Crystal & Space group & experiment & Theory & Result \\
\hline
LiNpClF4 & C2/m & - & r2SCAN shifted to the HSE06 gap & refractive index at 589 nm (along b) 1.56; refractive index at 589 nm (nearly perpendicular to the ab plane) 1.61; refractive index at 589 nm (at 6° from a) 1.69 \\
C$_{14}$H$_{14}$IN$_3$ & P$\bar{1}$ & - & r2SCAN+rVV10 shifted to the HSE06 gap & refractive index at 589 nm (at 15° from a) 1.72; refractive index at 589 nm (at 32° from c) 2.00; refractive index at 589 nm (at 33° from b) 2.44 \\
C$_{16}$H$_{16}$BrNO$_5$ & P2$_1$ & - & r2SCAN+rVV10 shifted to the HSE06 gap & refractive index at 589 nm (at 33° from c) 1.71; refractive index at 589 nm (along b) 1.78; refractive index at 589 nm (at 44° from a) 1.88 \\
Lu(TeO$_3$)F & P2$_1$/m & - & r2SCAN shifted to the HSE06 gap & refractive index at 589 nm (nearly perpendicular to the bc plane) 1.73; refractive index at 589 nm (along b) 1.85; refractive index at 589 nm (at 4° from c) 1.92 \\
Cm(NO3)(SO4)·3H2O & P21/m & - & r2SCAN+rVV10 shifted to the HSE06 gap & refractive index at 589 nm (at 25° from a) 1.57; refractive index at 589 nm (along b) 1.69; refractive index at 589 nm (at 22° from c) 1.70 \\
NaCuPO$_4$ & P2$_1$/c & - & r2SCAN shifted to the HSE06 gap & refractive index at 589 nm (at 53° from a) 1.68; refractive index at 589 nm (along b) 1.74; refractive index at 589 nm (at 23° from c) 1.80 \\
SrAgSCl & R$\bar{3}$m & - & r2SCAN+rVV10 shifted to the HSE06 gap & refractive index at 589 nm (across c) 2.21; refractive index at 589 nm (along c) 2.16 \\
RbTl2Sn2Cl7 & Imm2 & - & r2SCAN+rVV10 shifted to the HSE06 gap & refractive index at 589 nm (along a) 2.29; refractive index at 589 nm (along b) 2.16; refractive index at 589 nm (along c) 2.12 \\
CuI (copper(I) iodide) & P$\bar{3}$m1 & CuI (F-43m): refractive index 2.346 (at 589.3 nm); CuI (marshite, F-43m): refractive index 2.35 (at 589 nm) & r2SCAN shifted to the HSE06 gap + spin-orbit coupling & refractive index at 589 nm (across c) 2.41; refractive index at 589 nm (along c) 2.49 \\
Hg$_2$SnSe$_4$ & I$\bar{4}$2m & - & r2SCAN+rVV10 shifted to the HSE06 gap & refractive index at 589 nm (across c) 3.15; refractive index at 589 nm (along c) 3.31 \\
Ac$_3$Al$_2$VO$_9$ & P$\bar{3}$m1 & - & r2SCAN+U shifted to the HSE06 gap & refractive index at 589 nm (across c) 2.05; refractive index at 589 nm (along c) 2.04 \\
CaLa2IrO6 & P21/c & - & r2SCAN shifted to the HSE06 gap & refractive index at 589 nm (at 15° from c) 1.39; refractive index at 589 nm (along b) 1.60; refractive index at 589 nm (at 20° from a) 1.82 \\